Simulation summary

formula  symmetry  system  theory  remark  top zone-centre optical mode [1/cm]  lab value
iron monoboride (FeB)  P-6m2  biaxially strained by +2.25% in the (11-20) plane  r2SCAN meta-GGA  without LO-TO splitting  594  -
Pd3 Pt2  I4/mmm  biaxially strained by +0.5% in the (110) plane  GGA-PBEsol  without LO-TO splitting  210  -
Fe2GeS4  I-42m  -  r2SCAN meta-GGA  without LO-TO splitting  368  -
Fe3Si4  I4/mmm  -  r2SCAN meta-GGA  without LO-TO splitting  500  -
Ag2 Pb1 S4 Sr1  I-42m  uniaxially strained by -0.75% along [100]  PET-MAD-S 1.6 (machine-learned potential)  without LO-TO splitting  321  -
Bi2 O7 Si2  C2/m  at a pressure of 12 GPa  r2SCAN meta-GGA  without LO-TO splitting  1014  -
CdZn4Se4Te  R3m  at 2 GPa  GAM  without LO-TO splitting  218  -
Ba2 Lu1 O6 P1  Fm-3m  -  GGA-PBEsol  without LO-TO splitting  751  -
Cu1 La1 Sn1  P63mc  -  GGA-PBEsol  without LO-TO splitting  175  -
As1 Te2 Y3  P-3m1  biaxially strained by -0.75% in the (0001) plane  r2SCAN meta-GGA  without LO-TO splitting  210  -
ordered MgTe0.25Se0.75  Pm-3m  biaxially strained by +2% in the (111) plane  GGA-PBEsol  without LO-TO splitting  261  -
NiAs-type barium monoxide  -  uniaxially strained by -2.4% along [1-100]  rigid-ion Morse (force field)  without LO-TO splitting  466  unstrained BaO (Fm-3m): highest zone-centre phonon 146 cm⁻¹ (infrared TO mode)
Bi2 O6 Pd1 Sr1  R3  -  GGA-PBEsol  without LO-TO splitting  604  -
Al5 N2 P3  R3m  -  r2SCAN meta-GGA  without LO-TO splitting  749  -
Al5 Nb1  Amm2  -  PET-OMAD-S (machine-learned potential)  without LO-TO splitting  368  -
stannite Cu2CdGeTe4  -  uniaxially strained by +0.8% along [001]  r2SCAN meta-GGA  without LO-TO splitting  222  -
Ag2 Ga2 S3 Te1  C2  biaxially strained by +1.5% in the (010) plane  GGA-PBEsol  without LO-TO splitting  331  -
Hg1 Se1 Te2 Zn2  Imm2  -  PET-MAD-S 1.6+D3(BJ) (machine-learned potential)  without LO-TO splitting  201  -
Ba4 Hf3 O10  I4/mmm  at a pressure of 4 GPa  GGA-PBEsol  without LO-TO splitting  737  -
ordered Cd0.75Zn0.25Se  I-42m  -  Stillinger-Weber (force field)  without LO-TO splitting  301  -
Al5 C3 N1  P63mc  uniaxially strained by +0.5% along [11-20]  GGA-PBEsol  without LO-TO splitting  864  unstrained Al5 C3 N1 (P63mc): highest zone-centre phonon 855 cm⁻¹ (powder, Raman backscattering)
Co2 Ga1 Li1 S4  I-42m  -  r2SCAN meta-GGA  without LO-TO splitting  406  -
Hf1 Ni1 Ti2  P4/mmm  -  HSE06 hybrid DFT  without LO-TO splitting  261  -
ordered Mg0.5Cd0.5S  P4/mmm  fixed MgCdSe2 cell  PET-OMAD-S (machine-learned potential)  without LO-TO splitting  213  -